Computed values

PET-OMat-S (machine-learned potential) run on tetragonal PtY5Te4(110) surface (I4/mmm), 8.9 Å thick film finished: surface energy per unit area = 0.43 J/m2
r2SCAN+D3(BJ)-ATM run on monoclinic ordered Mo0.875W0.125N (C2/m) finished: near-Fermi-level density of states (DOS, window half-width ≈ 0.4 eV) = 0.367 states/eV per atom
HSE06 run on rhombohedral PbRb4Br6 (R-3c), Ga incorporated on the Pb sublattice (GaPb), 1-in-4 replacement finished: calculated largest energy gap near the Fermi level = 2.179 eV, calculated energy of the lowest unoccupied state relative to the highest occupied state = 1.056 eV, net spin magnetic moment per cell = 1 μB, largest local spin magnetic moment μ_spin = 0.395 μB
PBEsol run on monoclinic V2Ta3C5 (C2/m) (remark: without LO-TO splitting) finished: top zone-centre optical mode = 796 cm⁻¹
PBEsol run on cubic GaCoRhHf (F-43m) finished: B0 = 195 GPa
OFR2 run on Fe2Co4InGa (P4/mmm) finished: net magnetic moment μ = 1.27 Bohr magnetons per atom
r2SCAN+SOC run on La8Sb2Te4SeS (C2/m) finished: near-Fermi-level density of states (DOS, window half-width ≈ 0.4 eV) = 0.528 states/eV per atom
PET-MAD-S 1.6 (machine-learned potential) run on rhombohedral Al2Nb2Ti3C3 (R3m), neutral C vacancy defect (VC) (site 3 of 3), 40 atoms per supercell, pure elements as reference finished: defect formation enthalpy ΔHf = 3.30 eV
r²SCAN run on rhombohedral Al3Ga2InAs6 (R3), Sn incorporated on the As sublattice (SnAs) (site 3 of 4), 1-in-24 replacement finished: calculated largest energy gap near the Fermi level = 1.012 eV, calculated energy of the lowest unoccupied state relative to the highest occupied state = 0.000 eV
r2SCAN+D3(BJ) run on gray As (R-3m) finished: V/N = 21.6 A^3/atom; vs experimental value: volume = 21.53 Å³/atom (diffraction)
r2SCAN+rVV10 run on tetragonal SrB2C2 (I4/mcm) finished: formation energy per atom = -0.42 eV per atom
HSE06 run on A15 IrNb3, Ga incorporated on the Ir sublattice (GaIr), 1-in-8 replacement finished: substitution energy = 1.40 eV
r²SCAN run on monoclinic Nb6C5 (C2/m), V substituting for Nb (site 1 of 2), 1 in 18 finished: near-Fermi-level density of states (DOS, window half-width ≈ 0.4 eV) = 0.354 states/eV per atom
HSE06 run on orthorhombic Ir5WTi6 (Cmmm), neutral Ir vacancy defect (VIr) (site 2 of 3), periodic cell with 36 atoms finished: near-Fermi-level density of states (DOS, window half-width ≈ 0.4 eV) = 0.445 states/eV per atom
r²SCAN run on trigonal Al2CrHf3C2 (P3m1), neutral O at an interstitial site (O_i), periodic cell with 32 atoms finished: near-Fermi-level density of states (DOS, window half-width ≈ 0.4 eV) = 0.333 states/eV per atom, spin polarization near the Fermi level = 10.63 %, net spin magnetic moment per cell = 7.802 μB, largest local spin magnetic moment μ_spin = 2.188 μB
r2SCAN+D3(BJ)-ATM+SOC run on cubic RhCa2(111) surface (Fm-3m), 3.9 Å thick film finished: near-Fermi-level density of states (DOS, window half-width ≈ 0.2 eV) = 0.761 states/eV per atom
PBEsol run on cubic SnCoMn2 (F-43m), Ti incorporated on the Mn sublattice (TiMn) (next to 4 Mn and 4 Sn), 1-in-16 replacement (remark: doubtful) finished: near-Fermi-level density of states (DOS, window half-width ≈ 0.4 eV) = 0.939 states/eV per atom, spin polarization near the Fermi level = 10.58 %, largest local spin magnetic moment μ_spin = 2.982 μB
HSE06 run on monoclinic PdPtTe2Se2 (P2_1/c), P incorporated on the Se sublattice (PSe), 1-in-8 replacement (remark: doubtful: it includes the strain energy of another functional's geometry) finished: substitution energy = -0.17 eV
HISS run on purple plague (Al2Au), Ir incorporated on the Al sublattice (IrAl), 1-in-16 replacement finished: near-Fermi-level density of states (DOS, window half-width ≈ 0.4 eV) = 0.290 states/eV per atom
r2SCAN+D3(BJ) run on monoclinic Sn2HfS4Se2 (C2/m), sheet, thickness 1 layer finished: mean distance to the closest neighbouring atom = 2.595 Å, height difference Δz between the highest and lowest atoms = 3.258 Å, a = 3.703 Å, b = 19.22 Å
optPBE-vdW run on monoclinic La3NPBi(010) surface (P2_1/m), 8.6 Å thick film finished: E_vac − E_VBM = 3.25 eV
HSE06 run on rhombohedral Hf2Al2Ti2C5 (R-3m), Si incorporated on the C sublattice (SiC) (5-fold site), 1-in-15 replacement (remark: doubtful: the cells may differ in a second way, such as a distortion that only some of them made, so their differences needn't come from the stated change) finished: near-Fermi-level density of states (DOS, window half-width ≈ 0.4 eV) = 0.211 states/eV per atom
r²SCAN run on monoclinic Ti4CN3(010) surface (P2/c), 12.0 Å thick film finished: mean distance to the closest neighbouring atom = 2.053 Å, geometric slab thickness excluding atomic radii = 10.41 Å, minimum distance between any two atoms = 1.977 Å
HSE06 run on monoclinic Sn2Au3Ca2 (C2/m), neutral Ca vacancy defect (VCa) (next to 6 Au, 2 Ca and 6 Sn), 42 atoms per supercell, pure elements as reference (remark: doubtful: it includes the strain energy of another functional's geometry) finished: defect formation enthalpy ΔHf = 3.08 eV